Calculated properties

[LDA] cubic Nb₆RhNi (Pm-3): volume per atom = 16.2 Å3/atom
[PET-MAD-S 1.6 (machine-learned potential)] orthorhombic MgTaPt₆ (Cmmm): volume per atom = 15.5 Å3/atom
[r2SCAN] monoclinic Ga₂TeSSe (Cc): volume per atom = 29.0 Å3/atom
[HSE06] MgMn3Se3Te (P3m1) (remark: not the ground state): volume per atom = 27.9 Å3/atom
[LDA] rhombohedral Zr₃S₂Se₄ (R3), pressurized to 1.5 GPa: volume per atom = 22.1 Å3/atom
[PBEsol] ilmenite-type sodium metaniobate, (0001)-plane biaxial strain: -1%: volume per atom = 12.6 Å3/atom; vs lab value: unstrained NaNbO3 (R-3): volume = 12.83 Å³/atom (diffraction)
[r2SCAN] monoclinic GaSb₄As₅ (Cm): volume per atom = 35.1 Å3/atom
[r²SCAN-L] Au2AgGa2 (P-3m1): volume per atom = 19.3 Å3/atom
[HSE06] tetragonal SrAg₂S₂ (I4/mmm): volume per atom = 21.5 Å3/atom
[PBEsol] triclinic Ca₄Al₃GaAs₄O₄ (P1): volume per atom = 19.1 Å3/atom
[PBEsol] orthorhombic CdZn₂S₃ (Imm2): volume per atom = 20.9 Å3/atom
[PET-MAD-S 1.6 (machine-learned potential)] orthorhombic TiSi₃C₄ (Pmm2): volume per atom = 11.0 Å3/atom
[PBEsol] AlIn3PAsSb2 (Cm): volume per atom = 29.1 Å3/atom
[PBEsol] Rb2HgSe (Fm-3m): volume per atom = 33.7 Å3/atom
[r2SCAN] orthorhombic ScAl₃N₄ (Amm2), pressurized to 8 GPa: volume per atom = 11.0 Å3/atom
[r2SCAN] rhombohedral In₅Al₂P₄As₃ (R3m), (0001)-plane biaxial strain: +0.8%: volume per atom = 25.6 Å3/atom
[SevenNet-0 (machine-learned potential)] monoclinic In₄AsP₃ (Cm): volume per atom = 27.0 Å3/atom
[PET-OMat-S (machine-learned potential)] monoclinic Mg₅CdSe₆ (Cm): volume per atom = 27.4 Å3/atom
[MACE-MPA-0 (machine-learned potential)] Lu2TiCo3 (P2/m): volume per atom = 16.0 Å3/atom
[PET-MAD-S 1.6+D3(BJ) (machine-learned potential)] trigonal In₅AlAs₆ (P3m1): volume per atom = 27.1 Å3/atom
[r²SCAN+SOC] Heusler TiRu₂Sn (Fm-3m): volume per atom = 15.3 Å3/atom
[HSEsol] tetragonal ZrPtNiZn (I-4m2): volume per atom = 15.0 Å3/atom
[MACE-MPA-0 (machine-learned potential)] rutile (titanium(IV) oxide): volume per atom = 10.7 Å3/atom; vs lab value: volume = 10.39 Å³/atom (diffraction)
[LDA] trigonal PbGe₃Si₈ (P3m1): volume per atom = 21.3 Å3/atom
[r2SCAN] tetragonal MgCuP (P4/nmm): volume per atom = 14.9 Å3/atom
[r2SCAN] tetragonal InGa₂AlP₄ (I-4): volume per atom = 21.6 Å3/atom
[SevenNet-l3i5 (machine-learned potential)] hexagonal cadmium(II) telluride: volume per atom = 36.4 Å3/atom; vs lab value: CdTe (F-43m): volume = 34.01 Å³/atom (diffraction)
[r²SCAN+rVV10] tetragonal Na₂MgSnSe₄ (I-4), pressurized to 1 GPa (remark: doubtful: it relaxed to a cell whose proportions differ from the given one's by over 8%): volume per atom = 27.0 Å3/atom
[PBEsol] MgZnCd5Te7 (Cm), at 4 GPa: volume per atom = 30.5 Å3/atom
[HSE06] trigonal BaMoBiO₆ (P312): volume per atom = 16.6 Å3/atom
[HSE06] rhombohedral Au₄SiP (R-3m): volume per atom = 18.2 Å3/atom
[r2SCAN] Zr2PtPdSi2 (Pmn21): volume per atom = 16.4 Å3/atom